According to hybrid DFT (HSE06), BiCa2Cd2K4Sb3 (Fmm2, No. 42) has a volume per atom of 35.5 Å³ per atom.
According to HSE06+D3, As2F2O6Se (P-3, No. 147) has a volume per atom of 14.4 Å³ per atom.
According to PET-OMat-S (machine-learned potential), GeLi2PbS2Se2 (Fmm2, No. 42) has a volume per atom of 22.9 Å³ per atom.
According to DFT (PBEsol), F3Na2Rb (Immm, No. 71) has a volume per atom of 16.1 Å³ per atom.
At the PBEsol+D3 level, rutile O2Sn (P4_2/mnm, No. 136) (+1.2% biaxial strain in the (110) plane) shows a volume per atom of 12.2 Å³ per atom. As measured, unstrained O2Sn (P42/mnm) has a volume of 11.92 Å³/atom (diffraction).
At the DFT (r2SCAN) level, zinc-blende GaN (F-43m, No. 216) shows a volume per atom of 11.4 Å³ per atom. Experimentally, GaN (P63mc) has a volume of 11.52 Å³/atom (diffraction).
At the r2SCAN+D3(BJ) level, CaO6SeZn2 (R3, No. 146) shows a volume per atom of 10.9 Å³ per atom.
At the revTPSS level, ω-Nb (P6/mmm, No. 191) shows a volume per atom of 18.3 Å³ per atom. In experiments on Nb (Im-3m), the volume is 18.07 Å³/atom (diffraction).
According to rVV10, Br3IPt (C2/m, No. 12) has a volume per atom of 28.7 Å³ per atom.
At the SevenNet-l3i5 (machine-learned potential) level, Zn3AgAl2 (Pm) (remark: doubtful: it relaxed to a cell whose proportions differ from the given one's by over 8%) shows a volume per atom of 16.3 Å³ per atom.
At the DFT (PBEsol) level, HfO4Sn (Cmmm, No. 65) shows a volume per atom of 12.3 Å³ per atom.
According to SevenNet-l3i5 (machine-learned potential), C2NTi3 (P-3m1, No. 164) has a volume per atom of 10.0 Å³ per atom.
According to DFT (LDA), TaZrC (P3m1) has a volume per atom of 14.6 Å³ per atom.
At the PET-MAD-S 1.6 (machine-learned potential) level, As2In3N (P3m1, No. 156) (+2% biaxial strain in the (10-10) plane) shows a volume per atom of 24.3 Å³ per atom.
At the HISS level, Au2K (Imma, No. 74) shows a volume per atom of 26.1 Å³ per atom. When Au2K (P63/mmc) is measured, the volume is 22.34 Å³/atom (diffraction).
According to PET-MAD-S 1.6 (machine-learned potential), Y4N3 (Pm-3m) has a volume per atom of 17.1 Å³ per atom.
According to GAM, In2LaNi4Y (P-6m2, No. 187) has a volume per atom of 19.4 Å³ per atom.
According to PET-MAD-S 1.6 (machine-learned potential), Al4AsGaN4 (Imm2, No. 44) has a volume per atom of 12.5 Å³ per atom.
At the OFR2 level, Sn2Si2Ge3C (Cmm2) shows a volume per atom of 21.1 Å³ per atom.
According to DFT (r2SCAN), MgY3N (Pmmm) has a volume per atom of 23.7 Å³ per atom.
At the PET-OMAD-S (machine-learned potential) level, MgNb2Ni3 (P4/mmm, No. 123) (-1.6% biaxial strain in the (001) plane) shows a volume per atom of 13.6 Å³ per atom.
At the PET-OMat-S (machine-learned potential) level, N2SrZr (R-3m, No. 166) shows a volume per atom of 14.7 Å³ per atom.
According to rSCAN, NiAs-type BeTe (P63/mmc) has a volume per atom of 19.4 Å³ per atom.
At the PBE0 level, Au2KRbSSe (Amm2, No. 38) shows a volume per atom of 31.7 Å³ per atom.